First-principles data

Task: estimate the LAK result for a sheet of GaSe (+1.6% biaxial strain in its plane) (remark: without LO-TO splitting).
Answer: ω_max(Γ) 308 cm^-1

Q: What does r2SCAN give for cubic Ir3Ge7 [Im-3m] (-0.5% strain applied along the [001] axis)?
A: The electronic DOS in a window of about ±0.4 eV centered on the Fermi energy is 0.161 states/eV per atom, the strain energy E_s is 0.350 meV per atom and the uniaxial stress σ (positive in tension) is -1.213 GPa.

Task: estimate the LDA result for cubic TiO2 [Fm-3m] (at the lattice parameters of HfO2).
Answer: hole conductivity effective mass (directional harmonic mean) 0.572 m₀
As measured, unstrained TiO2 (anatase, I41/amd) has a hole mass of 0.8 m_e (298 K).

Task: estimate the PET-MAD-S 1.6+D3(BJ) (machine-learned potential) result for rhombohedral ordered In0.5Ga0.5Se [R3m].
Answer: average volume per atom 26.7 Å3/atom

Q: What does PBEsol give for MoReSn2Te8 [P3m1]?
A: The electronic DOS in a window of about ±0.4 eV centered on the Fermi energy is 0.545 states/eV per atom.

Task: estimate the GW (G₀W₀@PBEsol) result for 6H-SiC [P63mc] (started as P63mc).
Answer: calculated E_g^dir 4.097 eV
When SiC (cubic, F-43m) is measured, the smallest direct gap is 6.0 eV (300 K).

Task: estimate the SevenNet-l3i5+D3(BJ) (machine-learned potential) result for hexagonal HfS2 [P63mc].
Answer: bulk modulus B 42 GPa
In experiments on HfS2 (P-3m1), the bulk modulus is 31.9 GPa.

Task: estimate the rev-vdW-DF2 result for hexagonal GeSe [P63mc].
Answer: calculated bandgap energy 0.83 eV
In experiments on GeSe (orthorhombic, Pnma), the band gap is 1.16 eV.

Q: What does LDA give for cubic Ta2C [Fd-3m] (remark: doubtful: the average over energy may be far from the value at the Fermi level itself, and can even change the other way)?
A: The electronic DOS in a window of about ±0.4 eV centered on the Fermi energy is 0.674 states/eV per atom.

Q: What does MACE-MPA-0 (machine-learned potential) give for monoclinic ordered Mg0.25Zn0.75O [Pm]?
A: The average volume per atom is 12.3 Å3/atom.

Q: What does PBE0 give for Na5CoSO2 [P4/mmm] (-1.5% biaxial strain in the (001) plane, other dimensions held)?
A: The largest local magnetic moment (spin contribution) is 1.939 μ_B.

Q: What does PBEsol give for rhombohedral PbZn4S5 [R3m] (at the lattice parameters of PbZn4Se5)?
A: The calculated E_g^dir is 0.928 eV.

Task: estimate the vdW-DF-C09 result for a sheet of Hf3SnS8.
Answer: formation energy per atom -1.39 eV atom⁻¹

Task: estimate the PET-OMat-S (machine-learned potential) result for cubic ordered Ga0.75Al0.25N [P-43m] (+2% (001) biaxial strain, out-of-plane dimension fixed).
Answer: strain energy E_s 10.67 meV per atom and average in-plane stress (tensile positive) 7.151 GPa

Task: estimate the PBEsol result for monoclinic MgZnSi2O6 [Cm].
Answer: formation energy per atom -2.57 eV atom⁻¹

Task: estimate the PBE+D3(BJ) result for monoclinic InSe (+2.4% isotropic strain within the (001) plane) (remark: without LO-TO splitting).
Answer: ω_max(Γ) 201 cm^-1
In the lab, unstrained InSe (γ (3R), R3m) shows a highest zone-centre phonon of 225 cm⁻¹ (single crystal, A1 nonpolar mode, Raman scattering).

Task: estimate the PBE result for monoclinic ordered Cd0.25Zn0.75O [Pm].
Answer: formation energy per atom -1.29 eV atom⁻¹

Q: What does PBEsol give for Y2ScAlO6 [P4/mmm]?
A: The C13 is 91.12 GPa, the C33 is 381.7 GPa, the C44 is 91.11 GPa, the ν_H is 0.255, the speed of sound (longitudinal, polycrystalline) is 8.165 km s⁻¹ and the transverse sound velocity v_t of the polycrystalline aggregate is 4.683 km s⁻¹.

Q: What does HSE06@PBE give for orthorhombic MgZn2O3 [Cmc21]?
A: The calculated E_g^dir is 3.234 eV.
Experiment gives MgZn2O3 (alloy, P63mc) a band gap of 3.99 eV (film, optical transmission).

Q: What does PW91 give for rhombohedral NiWF6 [R-3] (remark: doubtful)?
A: The formation energy per atom is -2.09 eV atom⁻¹.

Task: estimate the PET-OMAD-S (machine-learned potential) result for tetragonal ordered ZrGa1.5Al1.5 [I-4m2] (+1.6% isotropic strain within the (001) plane).
Answer: average volume per atom 17.1 Å3/atom

Q: What does PBE+D3(BJ) give for CdZnAsI [P3m1]?
A: The a is 4.220 Å, the unit-cell edge length c is 7.573 Å, the density ρ is 5.397 g cm⁻³ and the mean NN distance is 2.598 Å.

Q: What does PET-OMat-S (machine-learned potential) give for cubic ordered Si0.5Sn0.5 [F-43m] (+2% strain applied along the [111] axis)?
A: The strain energy E_s is 3.419 meV per atom and the uniaxial stress σ (positive in tension) is 1.970 GPa.

Task: estimate the PBE result for Co7Ir3 [P3m1].
Answer: average volume per atom 12.3 Å3/atom

Task: estimate the PBE result for rhombohedral KAgBrI [R3m] (at 1.5 GPa).
Answer: average volume per atom 31.5 Å3/atom

Q: What does PBE give for monoclinic Li2NiHfS4 [P2/m]?
A: The shear modulus (VRH average) is 27.68 GPa and the Hill-averaged Young's modulus is 70.10 GPa.

Q: What does PBE give for monoclinic ZrTaSi2 [P21/m] (-1.6% strain applied along the [001] axis)?
A: The average volume per atom is 16.4 Å3/atom.

Task: estimate the r2SCAN0 result for trigonal ScSnGeSbSe5 [P3m1] (-1% isotropic strain within the (0001) plane).
Answer: calculated bandgap energy 1.32 eV

Q: What does r2SCAN give for orthorhombic IrC [Pnma]?
A: The electronic DOS in a window of about ±0.2 eV centered on the Fermi energy is 0.260 states/eV per atom.

Q: What does PBE give for alpha-Ca?
A: The average volume per atom is 42.2 Å3/atom.
Experimentally, it has a volume of 43.63 Å³/atom (299 K, diffraction).

Q: What does LDA give for orthorhombic CuZn3Sn2 [Pmm2] (+0.5% isotropic strain within the (100) plane) (remark: doubtful)?
A: The strain energy E_s is 0.458 meV per atom.

Q: What does PBE give for trigonal CdZn5O6 [P3m1] (-0.5% isotropic strain within the (0001) plane)?
A: The calculated bandgap energy is 0.20 eV.